{"compound": "C12H15N3O", "space_group": "P-1", "method": "r2SCAN+rVV10 shifted to the HSE06 gap", "long-wavelength refractive index": 1.73, "clamped-ion dielectric permittivity ε(∞)": 2.98, "n at 589 nm": 1.76, "long-wavelength refractive-index anisotropy": 0.094, "refractive-index anisotropy at 589 nm": 0.098, "V-number": 28}
{"compound": "Nb2CrMn", "space_group": "P4/mmm", "method": "DFT-r2SCAN", "saturation magnetic polarisation J_s [T]": 0.14, "spin polarization at the Fermi level [%]": -41}
{"compound": "RbCu2RhCl8", "space_group": "P-3", "method": "r2SCAN+rVV10", "m_e* (DOS) [m_0]": 2.3, "conduction band effective density of states N_c at 300 K [cm^-3]": 9e+19, "energy separation to the next conduction band of the same spin [eV]": 0.09, "separation between the spin-up and spin-down conduction band minima [eV]": 1.74, "hole eff. mass [m_0]": 3.2, "hole DOS mass m_dh [m_0]": 6.1}
{"compound": "Ba3Sr9Al4O16F4", "space_group": "P422", "method": "DFT-r2SCAN", "shortest Al–O bond length [Å]": 1.78, "shortest Sr–O bond length [Å]": 2.48, "shortest Sr–F bond length [Å]": 2.55, "shortest Ba–F bond length [Å]": 2.78}
{"compound": "RbCoIrCl6", "space_group": "C2", "method": "r2SCAN+U+rVV10", "Co quadrupolar coupling constant C_Q (absolute value) [MHz]": 88.3, "highest-frequency Co NQR line [MHz]": 18.9}
{"compound": "Y3Sc2Zn3", "space_group": "Immm", "method": "DFT-r2SCAN", "interband imaginary permittivity ε″ at 3 eV": 12, "interband imaginary permittivity ε″ at 5 eV": 4.8}
{"compound": "RbMgFe2Br8", "space_group": "P1", "method": "r2SCAN+U+rVV10", "effective density of states in the valence band at 300 K [cm^-3]": 2.4e+20, "separation of the two highest valence bands in the VBM spin channel [eV]": 0.86, "energy separation between the spin-up and spin-down valence-band maxima [eV]": 0.60}
{"compound": "NaCr3Se3", "space_group": "P63/m", "method": "DFT-HSE06", "theoretical bandgap [eV]": 1.54}
{"compound": "Ge2SiSe6", "space_group": "C2/c", "method": "r2SCAN+rVV10", "dE_g/dP [meV/GPa]": 5.8, "theoretical hydrostatic deformation potential of the gap (dE_g/dlnV) [eV]": -0.13, "theoretical hydrostatic deformation potential of the lowest direct gap (dE/d ln V) [eV]": -0.13, "bulk modulus B [GPa]": 22.3}
{"compound": "K2Ca(SO4)2", "space_group": "R-3m", "method": "DFT-r2SCAN", "valence-band hole effective mass within the ab plane [m_0]": 5.0, "hole effective mass along c [m_0]": 43}
{"compound": "sodium pentasulfide (Na2S5)", "space_group": "Pnma", "method": "DFT-r2SCAN", "heat of formation [eV per atom]": -0.61, "expt.": "formation enthalpy = -410 kJ/mol, or -0.61 eV/atom (powder, 298.15 K, experimental value quoted from the National Bureau of Standards tables)"}
{"compound": "PrPS", "space_group": "Pnma", "method": "DFT-r2SCAN", "remark": "4f levels left out", "dE_g/dP [meV/GPa]": 21.6, "theoretical hydrostatic deformation potential of the gap (dE_g/dlnV) [eV]": -1.68, "theoretical hydrostatic deformation potential of the lowest direct gap (dE/d ln V) [eV]": 0.78, "bulk modulus B [GPa]": 77.7}
{"compound": "BiPdF6", "space_group": "Fm-3m", "method": "DFT-r2SCAN", "interband imaginary permittivity ε″ at 0.5 eV": 11, "interband imaginary permittivity ε″ at 0.75 eV": 7.3, "interband imaginary permittivity ε″ at 1 eV": 5.1, "interband imaginary permittivity ε″ at 1.25 eV": 1.9, "interband imaginary permittivity ε″ at 1.5 eV": 0.32, "interband imaginary permittivity ε″ at 2 eV": 0.40}
{"compound": "Ca2Ir3Sn", "space_group": "R-3m", "method": "DFT-r2SCAN", "ratio of absorption cross-section to particle volume for a small sphere suspended in water at wavelengths of 400 to 700 nm [μm²/μm³]": 24, "ratio of absorption cross-section to particle volume for a small sphere suspended in water at wavelengths of 700 to 1350 nm [μm²/μm³]": 3.5}
{"compound": "Ni15PtAl4", "space_group": "P4/mmm", "method": "DFT-r2SCAN", "net magnetization [μ_B/atom]": 0.32}
{"compound": "MgMnTe2", "space_group": "R3m", "method": "DFT-HSE06", "theoretical bandgap [eV]": 3.01}